Calculated properties

## rock-salt zirconium mononitride
DFT (PBE) results
lattice constant a: 4.594 Å
ρ: 7.208 g/cm^3
mean NN distance: 2.297 Å
minimum interatomic distance: 2.297 Å
measured: a = 4.574 Å (cubic), density = 7.09 g/cm³ (fcc)

## W2SnTiS4Se4, 2D form
optB86b-vdW results
near-Fermi-level density of states (DOS, window half-width ≈ 0.4 eV): 0.407 states/eV per atom

## ordered RuGe0.25Si0.75 (space group R3)
DFT-LDA results
computed energy of the lowest unoccupied state relative to the highest occupied state: 0.171 eV

## HfGeO4 (hafnium germanate) (space group Cmmm)
MACE-MPA-0 (machine-learned potential) results
mean atomic volume: 11.2 A^3/atom
measured: HfGeO4 (I41/a): volume = 10.34 Å³/atom (diffraction)